PET-OMat-S (machine-learned potential) predicts that ZnCd3S4 in P-43m has an atomic volume of 24.5 Å³/atom.
GGA-PBE gives SmKO2 in P63/mmc a net spin moment of 1.24 Bohr magnetons per atom.
GGA-PBEsol predicts that La3O6Y in Pm (biaxially strained by -1.5% in the (001) plane) (remark: doubtful) has a m_e* of 1.19 m_e.
GGA-PBE gives ordered Ga0.2Al0.8P in I-4m2 (biaxially strained by +0.5% in the (001) plane) a strain along the (001) plane normal of -0.477 %.
GGA-PBEsol gives Fe7Co in Im-3m a net spin moment of 2.23 Bohr magnetons per atom.
GGA-PBEsol predicts that AsIn5PSb3 in R3m has an atomic volume of 31.4 Å³/atom.
PBE0@PBE gives AgB2H8K in P3m1 a theoretical VBM–CBM gap of 5.35 eV.
r2SCAN meta-GGA gives Al2AsGaSb2 in Imm2 (biaxially strained by +0.5% in the (001) plane) a theoretical VBM–CBM gap of 0.82 eV.
MACE-MPA-0 (machine-learned potential) predicts that BiCuS3Sr in Cmcm (remark: without LO-TO splitting) has a highest-frequency Γ mode without LO–TO splitting of 280 cm-1.
GGA-PBEsol gives Cs2GaI6Li in P4/mmm a mean density of states in a window of roughly ±0.2 eV centred on E_F of 0.256 states/eV per atom.
Measurements on Ni3Sn4 (C2/m) find a volume of 17.86 Å³/atom (diffraction). SevenNet-0 (machine-learned potential) gives Ni3Sn4 in C2/m an atomic volume of 18.3 Å³/atom.
GGA-PBE predicts that C3Pb3Si2 in P3m1 (remark: doubtful: it includes the strain energy of another functional's geometry) has an E_form of 0.54 eV per atom.
r2SCAN meta-GGA gives Cu2ZnSnSe4 in I-42m (+1.6% uniaxial strain along [100], other dimensions held) a mean nearest-neighbour distance of 2.451 Å, a d_min(Se–first shell) of 2.421 Å and a distance from selenium to the furthest atom in its first coordination sphere of 2.597 Å.
rev-vdW-DF2 gives ordered Mo0.75W0.25Se2 in Imm2 an atomic volume of 20.6 Å³/atom.
GGA-PBE predicts that delafossite CoO2Pd in R-3m has an atomic volume of 10.6 Å³/atom.
In experiments on unstrained OZn (P63mc), the longitudinal speed of sound is 6350 m/s, or 6.35 km/s. In experiments on unstrained OZn (wurtzite, P63mc), the Debye temperature is 416 K (calorimetric, low-temperature limit). In experiments on unstrained OZn (zincite, P63mc), the transverse speed of sound is 2.95 km/s. PET-MAD-S 1.6 (machine-learned potential) gives OZn in Fm-3m (in the NiO lattice) a polycrystalline P-wave velocity of 7.611 km s⁻¹, a polycrystalline transverse sound velocity of 3.764 km s⁻¹ and a θ_D from elastic constants of 611.8 K.
GGA-PBEsol predicts that AuO2V in R-3m (remark: doubtful) has a mean density of states in a window of roughly ±0.2 eV centred on E_F of 0.802 states/eV per atom and an average electron speed at the Fermi level of 2.875 10⁵ m/s.
PET-OMAD-S (machine-learned potential) predicts that AsGa3PSb in P3m1 has a minimum optical phonon frequency ω_min at the Γ point (imaginary modes negative) of 45.79 cm-1.
GFN1-xTB (tight binding) predicts that AlB4N5 in R3m has an atomic volume of 6.9 Å³/atom.
DFT-LDA predicts that ordered Si0.125Ge0.875 in Amm2 (sheared by +2.4% between the [100] and [010] axes) has an elastic strain energy of 1.681 meV per atom and a stress in shear of 1.044 GPa.
DFT-LDA gives shandite Ni3Pb2S2 an E_form of -0.44 eV per atom.
In the lab, Zr (Im-3m) shows a volume of 23.72 Å³/atom (diffraction). CHGNet 0.3.0 (machine-learned potential) predicts that beta-Zr in Im-3m has an atomic volume of 23.0 Å³/atom.
DFT-LDA gives an ultrathin sheet of BrClGe4P2 (uniaxial strain of +3% in the sheet plane, transverse to the shortest primitive vector) a m_e* of 0.55 m_e.
optB86b-vdW gives N3Ti2Zr in P-3m1 (P3m1 chemical order, 33% hetero-pairs) a mean density of states in a window of roughly ±0.4 eV centred on E_F of 0.376 states/eV per atom.
As measured, CdO3Sn (phase not stated) has a bulk modulus of 185 GPa. MACE-MPA-0 (machine-learned potential) predicts that CdO3Sn in C2/m has a bulk modulus of 95 GPa.
WC gives Si4VW in C2/m (remark: doubtful: it includes the strain energy of another functional's geometry) an E_form of -0.46 eV per atom.
DFT-LDA predicts that MgO3SnZn in P3m1 has a m_e* of 0.33 m_e.
DFT-LDA predicts that AgIn2Pt4Zn in P4/mmm has an atomic volume of 15.5 Å³/atom.
GGA-PBE gives Fe3Li2O8Te in P6_3mc (P = 1.5 GPa) a net spin moment of 0.91 Bohr magnetons per atom.
GGA-PBEsol predicts that a sheet of SiV2MoO10 (+3% uniaxial strain in its plane, at right angles to a shortest lattice vector, other dimensions held) has an E_vac − E_CBM of 6.32 eV.
rev-vdW-DF2 gives ordered PbS0.5Se0.5 in P4mm a ρ of 7.788 g/cm³, a mean nearest-neighbour distance of 2.979 Å, a unit-cell parameter a of 4.286 Å, a lattice parameter c of 6.100 Å and a d_min(Pb–any atom) of 2.944 Å.
r2SCAN meta-GGA gives AlAs2Ga2P in P3m1 a m_e* of 0.09 m_e.